Calculated properties

We ran GGA-PBEsol on the (110) surface of xenotime YPO4 (space group I41/amd) (9.7 Å film) and found that its ionisation energy is 7.4 eV. We ran DFT-LDA on a 2D sheet of ZrPtS2Se2 (space group #6) (1 layer) (remark: doubtful) and found that its ionisation energy is 5.6 eV. When a sheet of Ga2TeSe is calculated with GGA-PBE (remark: doubtful), the ionisation energy is 5.5 eV. We ran GGA-PBEsol on the anatase TiO2 (110) surface (space group #141) (6.7 Å film) and found that its ionisation energy is 6.5 eV. Experiment gives TiO2 (anatase, I41/amd) an ionisation energy of 7.3 eV (valence band maximum relative to vacuum). When the (110) surface of R-Nb2O5 (space group C2/m) (3.7 Å film) is calculated with HSE06@PBE, the ionisation energy is 7.9 eV. When Nb2O5 (phase not stated) is measured, the ionisation energy is 7.79 eV. When the Li2PbGeS4 (100) surface (space group #121) (13.0 Å film) is calculated with HSE06@PBE, the ionisation energy is 6.8 eV. We ran PW91 on the α-PbO2-type SnO2 (100) surface (4.8 Å film) and found that its ionisation energy is 7.7 eV. As measured, SnO2 (P42/mnm) has an ionisation energy of 8.6 eV. When the Sn2GePb (11-20) surface (space group #156) (4.6 Å film) is calculated with GGA-PBE, the ionisation energy is 4.3 eV. We ran r2SCAN+D4 on the θ-Al2O3 (001) surface (space group #12) (10.9 Å film) and found that its ionisation energy is 6.9 eV. We ran BLYP on a (11-20) film of YAlO3 (about 8 Å thick (on the ordered crystal's own axes)) and found that its ionisation energy is 6.2 eV. When the Hg2SeTe (11-20) surface (space group #156) (4.6 Å film) is calculated with SCAN, the ionisation energy is 5.5 eV. When the MgCdSSe (11-20) surface (space group #156) (8.3 Å film) is calculated with revPBE, the ionisation energy is 6.2 eV. When the HgZnSeTe (11-20) surface (space group #160) (4.3 Å film) is calculated with r²SCAN, the ionisation energy is 5.6 eV. When the SnGeSeTe (11-20) surface (space group #160) (4.2 Å film) is calculated with DFT-LDA, the ionisation energy is 4.8 eV. When the zinc-blende ZnS (110) surface (space group #216) (13.3 Å film) is calculated with RPBE, the ionisation energy is 6.0 eV. Experiment gives the (110) surface of ZnS (F-43m) an ionisation energy of 7.5 eV ((110) face, photoemission). When the MgZnSe2 (10-10) surface (space group #166) (7.7 Å film) is calculated with revPBE+D3(BJ), the ionisation energy is 4.9 eV.